Q: What does revPBE+D3(BJ) give for hexagonal Ag2 Ba2 C1 S1 in P-6m2, #187 (remark: without LO-TO splitting)?
A: The maximum zone-center phonon frequency (no LO-TO splitting) is 244 cm⁻¹.

Task: estimate the GGA-PBEsol result for hexagonal B1 Si1 W2 in P-6m2, #187 (remark: without LO-TO splitting).
Answer: maximum zone-center phonon frequency (no LO-TO splitting) 699 cm⁻¹

Q: What does r²SCAN give for C15 ScAl2 in Fd-3m (remark: without LO-TO splitting)?
A: The maximum zone-center phonon frequency (no LO-TO splitting) is 474 cm⁻¹.

Task: estimate the LDA result for rhombohedral N2 Sn1 Zn1 in R3m, #160 (remark: without LO-TO splitting).
Answer: maximum zone-center phonon frequency (no LO-TO splitting) 637 cm⁻¹

Q: What does MACE-MPA-0 (machine-learned potential) give for LuYAl2O6 in P4/mmm (remark: without LO-TO splitting)?
A: The maximum zone-center phonon frequency (no LO-TO splitting) is 807 cm⁻¹.

Q: What does GGA-PBE give for B1 ZrC (+4.5% uniaxial strain parallel to [001]) (remark: without LO-TO splitting)?
A: The maximum zone-center phonon frequency (no LO-TO splitting) is 435 cm⁻¹.
Measurements on unstrained ZrC (Fm-3m) find a zone-centre TO phonon of 13 THz, or 434 cm⁻¹ (zone-centre optical mode, TO and LO not distinguished).

Q: What does CHGNet 0.3.0 (machine-learned potential) give for orthorhombic ordered In0.5Ga0.5P0.5Sb0.5 in Pmm2, #25 (+1% equibiaxial strain in (001)) (remark: doubtful: it relaxed to a cell whose proportions differ from the given one's by over 8%; without LO-TO splitting)?
A: The maximum zone-center phonon frequency (no LO-TO splitting) is 219 cm⁻¹.

Task: estimate the MACE-MPA-0 (machine-learned potential) result for orthorhombic Ag1 Mo1 in Cmmm, #65 (-2% equibiaxial strain in (100)) (remark: without LO-TO splitting).
Answer: maximum zone-center phonon frequency (no LO-TO splitting) 182 cm⁻¹

Q: What does MACE-MPA-0 (machine-learned potential) give for BaPbGe2O6 in P4/mmm (remark: without LO-TO splitting)?
A: The maximum zone-center phonon frequency (no LO-TO splitting) is 597 cm⁻¹.

Task: estimate the r²SCAN+SOC result for cubic Br6 Cs2 In1 Y1 in Fm-3m, #225 (remark: without LO-TO splitting).
Answer: maximum zone-center phonon frequency (no LO-TO splitting) 185 cm⁻¹

Q: What does PET-MAD-S 1.6 (machine-learned potential) give for tetragonal Na2 S4 Sn1 Sr1 in I-42m, #121 (remark: without LO-TO splitting)?
A: The maximum zone-center phonon frequency (no LO-TO splitting) is 339 cm⁻¹.

Task: estimate the PET-OMat-S (machine-learned potential) result for pyrite-type OsS2 (remark: without LO-TO splitting).
Answer: maximum zone-center phonon frequency (no LO-TO splitting) 446 cm⁻¹

Q: What does PET-OMAD-S (machine-learned potential) give for tetragonal ordered Cu3Ta0.5Nb0.5S4 in P-42m, #111 (remark: without LO-TO splitting)?
A: The maximum zone-center phonon frequency (no LO-TO splitting) is 427 cm⁻¹.

Task: estimate the GGA-PBE result for a sheet of Ga2Se2Te (on the lattice of Sb2Se2Te) (remark: without LO-TO splitting).
Answer: maximum zone-center phonon frequency (no LO-TO splitting) 187 cm⁻¹

Task: estimate the GFN1-xTB (tight binding) result for tetragonal Pb4 Sn1 Te5 in I4/mmm, #139 (remark: without LO-TO splitting).
Answer: maximum zone-center phonon frequency (no LO-TO splitting) 184 cm⁻¹

Q: What does GGA-PBEsol give for rhombohedral C1 Ga2 O1 in R-3m, #166 (remark: without LO-TO splitting)?
A: The maximum zone-center phonon frequency (no LO-TO splitting) is 579 cm⁻¹.

Task: estimate the GGA-PBE result for cubic O3 W1 in Pm-3m, #221 (remark: without LO-TO splitting).
Answer: maximum zone-center phonon frequency (no LO-TO splitting) 566 cm⁻¹

Task: estimate the GGA-PBE result for cubic Mo1 S1 Te1 in F-43m, #216 (remark: without LO-TO splitting).
Answer: maximum zone-center phonon frequency (no LO-TO splitting) 418 cm⁻¹

Task: estimate the GGA-PBEsol result for orthorhombic O6 Sn1 Sr2 Zr1 in Amm2, #38 (remark: without LO-TO splitting).
Answer: maximum zone-center phonon frequency (no LO-TO splitting) 775 cm⁻¹

Task: estimate the PET-OMat-S (machine-learned potential) result for monoclinic Ge2 Ni1 Pt3 Si2 in Pm, #6 (remark: without LO-TO splitting).
Answer: maximum zone-center phonon frequency (no LO-TO splitting) 345 cm⁻¹

Q: What does SevenNet-l3i5 (machine-learned potential) give for wurtzite AlN in P6_3mc, #186 (-2.4% biaxial strain in (0001), no Poisson relaxation) (remark: without LO-TO splitting)?
A: The maximum zone-center phonon frequency (no LO-TO splitting) is 761 cm⁻¹.
In experiments on AlN (F-43m), the highest zone-centre phonon is 646 cm⁻¹ (film, infrared spectroscopic ellipsometry).

Task: estimate the PET-OMAD-S (machine-learned potential) result for monoclinic In1 N4 Sc2 Y1 in Cm, #8 (remark: without LO-TO splitting).
Answer: maximum zone-center phonon frequency (no LO-TO splitting) 645 cm⁻¹

Q: What does r²SCAN give for trigonal Al1 B1 In1 N3 in P3m1, #156 (remark: without LO-TO splitting)?
A: The maximum zone-center phonon frequency (no LO-TO splitting) is 1112 cm⁻¹.

Q: What does GGA-PBE give for orthorhombic As1 Bi1 Ga1 In1 in Pmm2, #25 (at the lattice parameters of InGaAsSb) (remark: doubtful: differences from other cells or methods may come from unequal k-meshes, smearings or other settings; without LO-TO splitting)?
A: The maximum zone-center phonon frequency (no LO-TO splitting) is 212 cm⁻¹.

Task: estimate the PET-OMat-S (machine-learned potential) result for trigonal C6 Si5 Ta1 in P31m, #157 (remark: without LO-TO splitting).
Answer: maximum zone-center phonon frequency (no LO-TO splitting) 809 cm⁻¹

Task: estimate the GGA-PBE result for tetragonal Ca1 F2 in P4_2/mnm, #136 (remark: without LO-TO splitting).
Answer: maximum zone-center phonon frequency (no LO-TO splitting) 413 cm⁻¹
In the lab, Ca1 F2 (fluorite, Fm-3m) shows a highest zone-centre phonon of 323 cm⁻¹ (single crystal, 300 K, Raman spectroscopy).

Q: What does MACE-MPA-0 (machine-learned potential) give for trigonal Ca1 Hf1 Mo1 O6 in P312, #149 (remark: without LO-TO splitting)?
A: The maximum zone-center phonon frequency (no LO-TO splitting) is 701 cm⁻¹.

Q: What does rev-vdW-DF2 give for trigonal Ba2 Bi2 Se5 in P-3m1, #164 (remark: without LO-TO splitting)?
A: The maximum zone-center phonon frequency (no LO-TO splitting) is 168 cm⁻¹.

Task: estimate the Stillinger-Weber (force field) result for tetragonal Cd1 Te3 Zn2 in I-4m2, #119 (remark: without LO-TO splitting).
Answer: maximum zone-center phonon frequency (no LO-TO splitting) 270 cm⁻¹

Task: estimate the PBE+U result for trigonal ordered Cd0.5Zn0.5O in P3m1, #156 (remark: without LO-TO splitting).
Answer: maximum zone-center phonon frequency (no LO-TO splitting) 525 cm⁻¹

Q: What does LDA give for a two-dimensional crystal of S1 Sn1 (uniaxial Δa/a0 = +0.8%, with a the shortest lattice vector) (remark: without LO-TO splitting)?
A: The maximum zone-center phonon frequency (no LO-TO splitting) is 299 cm⁻¹.

Task: estimate the LDA result for trigonal ordered ZnSe0.5Te0.5 in P3m1, #156 (remark: without LO-TO splitting).
Answer: maximum zone-center phonon frequency (no LO-TO splitting) 221 cm⁻¹